DFT results

* VTiO4 in Pmc21, #26, neutral vanadium vacancy, 24-atom cell: ωB97X calculated max. energy gap near EF 8.361 eV, calculated occupied-unoccupied gap 8.361 eV, net spin magnetization integrated over the cell 1 Bohr magnetons, largest single-site spin moment (m_max) 0.739 Bohr magnetons
* tetragonal NbYO4, Nb-site Bi, 1 in 8: DFT-r2SCAN calculated max. energy gap near EF 2.406 eV, calculated occupied-unoccupied gap 2.406 eV; vs experiment: undoped NbYO4 (monoclinic fergusonite, C2/c): band gap 4.55 eV (powder, UV-vis diffuse reflectance)
* Ga5InSe2S4 in Cm, #8: HSE12 calculated max. energy gap near EF 2.350 eV, calculated occupied-unoccupied gap 2.350 eV
* CaLa2ZrO6 in R3, Ce substituting for La (site 2 of 2), 1 in 6: DFT-HSE06 (remark: doubtful) calculated max. energy gap near EF 3.557 eV
* BaPb2I6 in R-3m, neutral Ba vacancy, 36-atom cell: HSE06+D3(BJ) calculated max. energy gap near EF 2.524 eV, calculated occupied-unoccupied gap 0.000 eV, net spin magnetization integrated over the cell 2 Bohr magnetons, largest single-site spin moment (m_max) 0.273 Bohr magnetons
* BiRhMg2O6 in R3, #146: r2SCANh (remark: doubtful) calculated max. energy gap near EF 1.239 eV
* HfY2MgO6 in R3, #146, O-site Se (site 1 of 2), 1 in 24: rMS-RPBEl calculated max. energy gap near EF 4.326 eV, calculated occupied-unoccupied gap 4.326 eV
* SnPb3SSe3 in Amm2, #38, neutral Sn vacancy, 32-atom cell: DFT-HSE06 (remark: doubtful: the cells may differ in a second way, such as a distortion that only some of them made, so their differences needn't come from the stated change) calculated max. energy gap near EF 0.508 eV, calculated occupied-unoccupied gap 0.508 eV
* Ag2CdSiS4 in Pmn21, Cl substituting for S (site 1 of 3), 1 in 16: DFT-HSE06 calculated max. energy gap near EF 2.014 eV, calculated occupied-unoccupied gap 0.000 eV; vs experiment: undoped Ag2CdSiS4 (Pmn21): band gap 2.56 eV (powder, diffuse reflectance)
* KCuC2 in P42/mmc, Ba substituting for K, 1 in 8: DFT-r2SCAN calculated max. energy gap near EF 1.844 eV, calculated occupied-unoccupied gap 0.000 eV
* HfBr2I2 in P-1, #2: PBE0 calculated max. energy gap near EF 3.998 eV, calculated occupied-unoccupied gap 3.998 eV
* palmierite-type V2Ba3O8: DFT-HSE06 calculated max. energy gap near EF 5.493 eV, calculated occupied-unoccupied gap 5.493 eV; vs experiment: band gap 3.8 eV (powder, diffuse reflectance)
* Zr2BiLiO6 in R3, #146: DFT-HSE06 calculated max. energy gap near EF 4.341 eV, calculated occupied-unoccupied gap 4.341 eV
* ordered Cd0.2Zn0.8O in I-4m2, #119, Cd-site Bi, 1 in 5: rev-vdW-DF2 calculated max. energy gap near EF 0.905 eV, calculated occupied-unoccupied gap 0.000 eV
* GeSi13 in R3m, #160: GFN1-xTB (tight binding) calculated max. energy gap near EF 0.532 eV, calculated occupied-unoccupied gap 0.532 eV
* ZnCa2TeO6 in R3, #146, Ca-site Sc (site 1 of 2), 1 in 6: DFT-HSE06 calculated max. energy gap near EF 2.650 eV, calculated occupied-unoccupied gap 0.000 eV
* ordered Hf0.75Zr0.25O2 in Amm2, #38, neutral O vacancy (site 4 of 6), 24-atom cell: DFT-PBEsol calculated max. energy gap near EF 2.758 eV, calculated occupied-unoccupied gap 1.225 eV
* Mg2SiO4 in Cmc21, #36, Si-site Re, 1 in 6: DFT-r2SCAN calculated max. energy gap near EF 1.210 eV, calculated occupied-unoccupied gap 1.210 eV; vs experiment: undoped Mg2SiO4 (forsterite, Pnma): band gap 8.7 eV (300 K, normal-incidence specular reflectance)
* beta-TiAl2O5, Ti-site Ru, 16.7% Ru: r2SCAN0 calculated max. energy gap near EF 3.440 eV, calculated occupied-unoccupied gap 3.440 eV, net spin magnetization integrated over the cell 2 Bohr magnetons, largest single-site spin moment (m_max) 1.314 Bohr magnetons
* stannite SnCdCu2Se4, Sn-site Ti, 1 in 4: DFT-HSE06 calculated max. energy gap near EF 1.079 eV, calculated occupied-unoccupied gap 1.079 eV; vs experiment: undoped SnCdCu2Se4 (I-42m): band gap 0.9 eV
* delafossite YCuO2 in R-3m, As substituting for O, 1 in 14: DFT-HSE06 calculated max. energy gap near EF 1.733 eV, calculated occupied-unoccupied gap 0.757 eV, net spin magnetization integrated over the cell 1 Bohr magnetons, largest single-site spin moment (m_max) 0.315 Bohr magnetons; vs experiment: undoped YCuO2 (phase not stated): optical gap 3.5 eV
* Ba5Cr5O14 in P-3m1: r2SCAN+rVV10 (remark: not the ground state) calculated max. energy gap near EF 0.673 eV, calculated occupied-unoccupied gap 0.115 eV
* Al2TeSe4 in I4/m, #87, neutral Te on the Se site, 28-atom cell: PBEsol+D3(BJ) calculated max. energy gap near EF 1.296 eV, calculated occupied-unoccupied gap 1.296 eV
* TiSi3O8 in P3: DFT-HSE06 calculated max. energy gap near EF 6.128 eV, calculated occupied-unoccupied gap 6.128 eV
* In5Ga3P8 in Cm: MGGAC calculated max. energy gap near EF 2.021 eV, calculated occupied-unoccupied gap 2.021 eV
* MgRa2Sb2 in Ibam, #72, neutral Sb self-interstitial, 30-atom cell: DFT-HSE06 (remark: doubtful: the moment doesn't fit the electron count, so bands are partly filled on this k-mesh) calculated max. energy gap near EF 0.281 eV, calculated occupied-unoccupied gap 0.000 eV, net spin magnetization integrated over the cell 0.500 Bohr magnetons, largest single-site spin moment (m_max) 0.108 Bohr magnetons
* CsSn2Br5 in Fmmm: DFT-r2SCAN calculated max. energy gap near EF 2.701 eV, calculated occupied-unoccupied gap 2.701 eV; vs experiment: CsSn2Br5 (I4/mcm): optical gap 3.3 eV (powder, diffuse reflectance)
* In3GaSe3S, neutral S-on-In antisite (next to 1 Ga and 3 Se) in a sheet, 32-atom cell: HISS calculated max. energy gap near EF 1.494 eV, calculated occupied-unoccupied gap 1.494 eV, net spin magnetization integrated over the cell 1 Bohr magnetons, largest single-site spin moment (m_max) 0.566 Bohr magnetons
* AgKC2 in P4/mmm, #123, Ag-site Cd, 1 in 8: DFT-HSE06 calculated max. energy gap near EF 3.067 eV, calculated occupied-unoccupied gap 0.000 eV
* orthorhombic Ba2SiO4 in Pnma, Y substituting for Ba (7-fold site), 1 in 8: DFT-HSE06 calculated max. energy gap near EF 6.017 eV, calculated occupied-unoccupied gap 0.000 eV
* stannite-type SnHgCu2Te4, Hg-site Se, 1 in 4: DFT-HSE06 calculated max. energy gap near EF 0.617 eV, calculated occupied-unoccupied gap 0.617 eV
* Ba4SbTe2Br in I4/mmm, #139, neutral Sb vacancy, 40-atom cell: DFT-r2SCAN calculated max. energy gap near EF 0.970 eV, calculated occupied-unoccupied gap 0.000 eV